crystal, space group, system, theory, remark, result, expt.
Co₅Pd, "P6̄m2, hexagonal", biaxially strained by +2.4% in the (112̄0) plane, LDA, -, calculated band gap 0.00 eV, -
GaBP₂, "P4̄m2, tetragonal", -, r2SCAN, -, calculated smallest direct gap 0.539 eV, -
HfFe₂BaO₆, "R3, rhombohedral", biaxially strained by -1.2% in the (0001) plane, PBEsol, -, calculated smallest direct gap 0.862 eV, -
SnSi3C2Ge2, Cmm2, -, r2SCAN, -, volume 16.3 Å³/atom, -
HAsTe₃, "R3̄, rhombohedral", -, vdW-DF-cx, -, volume 23.9 Å³/atom, -
Sn₉Si₇, "Cm, monoclinic", biaxially strained by +1.2% in the (001) plane, PBEsol, -, longest distance from Si to its first shell of neighbours 2.656 Å; strain normal to the (001) plane -1.177 %, -
HfBeSi, "P6₃/mmc, hexagonal", -, HSE06, -, calculated band gap 0.00 eV, -
AlGa₃O₆, "Cm, monoclinic", under +1.5% shear between [100] and [010], PBEsol, -, mean distance to the nearest neighbour 1.857 Å; shortest distance from O to its first shell of neighbours 1.834 Å; longest distance from O to its first shell of neighbours 2.075 Å, -
Ni4N, P-43m, -, PBEsol, -, formation energy 0.17 eV/atom, -
Sn₃SiGe₄, "Amm2, orthorhombic", -, PBEsol, -, density of states within about 0.2 eV of the Fermi level 0.091 states/eV per atom, -
ScAuGe, P4/nmm, -, WC, doubtful: it includes the strain energy of another functional's geometry, energy relative to the F-43m order 353.5 meV/atom, -
InSr₂SbN₄, "C2/m, monoclinic", "+1.5% (001) biaxial strain, out-of-plane dimension fixed", PBE, -, mean distance to the nearest neighbour 2.353 Å; shortest distance from In to its first shell of neighbours 2.374 Å; longest distance from In to its first shell of neighbours 2.434 Å, -
TaSbO₅, "I4mm, tetragonal", -, PET-OMat-S+D3(BJ) (machine-learned potential), without LO-TO splitting, highest zone-center phonon 1002 cm-1, -
ZnMgNa₂As₂, "P4̄m2, tetragonal", -, PBEsol, without LO-TO splitting, highest zone-center phonon 305 cm-1, -
strontium bismuth tantalum oxide (SrBi₂Ta₂O₉), "I4/mmm, tetragonal", -, r2SCAN, -, volume 13.5 Å³/atom, volume 13.85 Å³/atom (diffraction)
Cs₂Se₃, "Cmc2₁, orthorhombic", -, PBEsol, -, volume 36.0 Å³/atom, volume 37.86 Å³/atom (diffraction)
carbon dioxide (CO₂), "P4₂/mnm, tetragonal", at 4 gigapascals, MS2, doubtful: it includes the strain energy of another functional's geometry, enthalpy relative to the P41212 structure 1099 meV/atom, -
NbWS₂Se₂, "P3m1, trigonal", -, LDA, doubtful: it includes the strain energy of another functional's geometry, formation energy -0.92 eV/atom, -
PbGe₂, "P6̄m2, hexagonal", -, rSCAN, -, calculated band gap 0.00 eV, -
LuY₃O₆, "R3, rhombohedral", biaxially strained by +2.4% in the (0001) plane, PBE, -, calculated smallest direct gap 4.031 eV, -
rock salt caesium hydride, "Fm3̄m, cubic", -, LDA, -, volume 28.4 Å³/atom, volume 32.40 Å³/atom (diffraction)
TiHfSi₂, "Pmc2₁, orthorhombic", [010] axis strained uniaxially by -3%, WC, -, density of states within about 0.2 eV of the Fermi level 0.258 states/eV per atom, -
SnCuNi₂, "P6̄m2, hexagonal", -, PBE, without LO-TO splitting, highest zone-center phonon 302 cm-1, -
CuCo₂Hf, "P3m1, trigonal", keeping the TiCo₂Cu lattice, PW91, -, magnetic moment 0.78 μB/atom, -